wolframite-type MoMgO4 | DFT-PBEsol | mean electron effective mass 1.80 m_e
hexagonal CdTe, biaxial ε∥ = +1.6%, (10-10) plane | DFT-r2SCAN | mean electron effective mass 0.09 m_e; vs expt.: unstrained CdTe (phase not stated): electron mass = 0.096 m_e (conduction band minimum at k=0)
tetragonal cobalt copper oxide CoCuO4 (I41md) | DFT-HSE06 | density of states within about 0.4 eV of the Fermi level 0.076 states/eV per atom | spin polarisation near the Fermi level 48.88 % | largest spin moment on one atom 0.940 μB
trigonal titanium vanadium chromium nitride Ti3VCr2N2 (P-3m1) | PET-OMat-S (machine-learned potential) | lowest optical phonon at the zone centre (negative if imaginary) -73.67 cm⁻¹
trigonal gold indium antimonide Au4In3Sb3 (P3m1), +2% biaxial strain in (0001), no Poisson relaxation | OFR2 | density of states within about 0.2 eV of the Fermi level 0.393 states/eV per atom
tetragonal intermetallic Ta2Co2Al (P4/mbm), biaxial ε∥ = +3%, (001) plane | MS-B86bl | mean in-plane stress, positive in tension 7.225 GPa
trigonal rubidium thallium mercury antimonide RbTlHg2Sb2 (P-3m1), cell parameters taken from CsTlHg2Sb2 | MACE-MPA-0+D3(BJ) (machine-learned potential) | elastic constant C44 14.05 GPa | Poisson's ratio (Hill average) 0.301 | longitudinal speed of sound in a polycrystal 2.154 km/s | transverse speed of sound in a polycrystal 1.149 km/s | elastic Debye temperature 118.3 K
Cd2Hg3S2Te3 (Imm2) | DFT-HSE06 | calculated band gap 0.00 eV
orthorhombic ordered Ta3Al0.5Ga0.5 (Amm2) | DFT (LDA) (remark: doubtful: it includes the strain energy of another functional's geometry) | formation energy -0.13 eV/atom
triclinic C4N5S3 (P-1), external pressure of 4 GPa | r2SCAN+D3(BJ)-ATM | density of states within about 0.4 eV of the Fermi level 0.148 states/eV per atom
tetragonal intermetallic Fe7Pd (I4/mmm) | N12 | volume 11.8 Å³/atom
monoclinic ordered Ba0.5Sr0.5O2 (C2/m) | TASK | median energy of the optical transitions 11.94 eV
tetragonal intermetallic CuFeBi (P4/nmm) | DFT-r2SCAN | longitudinal speed of sound in a polycrystal 3.410 km/s | transverse speed of sound in a polycrystal 1.810 km/s | elastic Debye temperature 231.7 K
hexagonal CrSi2, +2% uniaxial deformation along [11-20] | DFT-PBEsol | volume 11.7 Å³/atom; vs expt.: unstrained CrSi2 (P6422): volume = 12.02 Å³/atom (diffraction)
monoclinic intermetallic Ca3Al2In4 (C2/m) | DFT-r2SCAN | formation energy -0.44 eV/atom
AgCu3 (Pmmn) | PET-OMAD-S (machine-learned potential) | bulk modulus 140 GPa
tetragonal potassium lithium tin chloride KLiSn4Cl10 (I422), external pressure of 1.5 GPa | DFT-PBEsol | volume 23.6 Å³/atom
LaAgOSe (P4/nmm) | DFT-PBEsol | calculated smallest direct gap 1.204 eV
hexagonal intermetallic CePt2Zn3 (P6/mmm) | rMS-RPBEl | density of states within about 0.2 eV of the Fermi level 1.092 states/eV per atom | spin polarisation near the Fermi level 59.32 % | largest spin moment on one atom 0.677 μB
orthorhombic rhenium silicide Re5Si (Cmmm), cell parameters taken from Re5Ga | WC | density of states within about 0.2 eV of the Fermi level 1.029 states/eV per atom
alpha-quartz GeO2 | PBEsol+D3(BJ) | calculated smallest direct gap 3.255 eV; vs expt.: band gap = 6.6 eV (hexagonal, quartz type)
tetragonal HoAs2O4Cl (P4/mmm) | DFT-r2SCAN | volume 13.9 Å³/atom
trigonal hafnium tin platinum telluride HfSnPtTe6 (P3m1) | DFT-r2SCAN | density of states within about 0.2 eV of the Fermi level 0.274 states/eV per atom
triclinic calcium lanthanum platinum silicide CaLa3Pt2Si2 (P1) | SevenNet-l3i5 (machine-learned potential) | formation energy -0.93 eV/atom
rhombohedral Cd3BeS2Se2 (R3m) | PET-MAD-S 1.6+D3(BJ) (machine-learned potential) | lowest optical phonon at the zone centre (negative if imaginary) 28.42 cm⁻¹
trigonal tantalum niobium vanadium nitride TaNbVN3 (P3m1) | r2SCAN-L | volume 10.2 Å³/atom
monoclinic Hg8Cd2Se3STe6 (Pm) | Stillinger-Weber (force field) | volume 31.1 Å³/atom
LiTaS3 (Pnma) | DFT-PBEsol (remark: doubtful: the gap is so narrow that the bands may be inverted) | hole mass (harmonic mean over directions) 0.614 m_e
C2HCl5 (P21/c) | rVV10 | mean electron effective mass 2.32 m_e
ZrNiGe (P4/nmm), at 15 GPa | PBEsol+DMFT | largest lasting moment of a d shell in the paramagnet 0.109 μB | largest instantaneous moment of a d shell 0.999 μB | mass enhancement of the quasiparticles 1.273
orthorhombic intermetallic Sc3Ni (Cmcm) | MACE-MPA-0 (machine-learned potential) | formation energy -0.26 eV/atom
monoclinic zinc nitride ZnN6 (C2), +2.4% biaxial strain in (010), no Poisson relaxation | DFT-PBEsol (remark: doubtful) | mean electron effective mass 1.37 m_e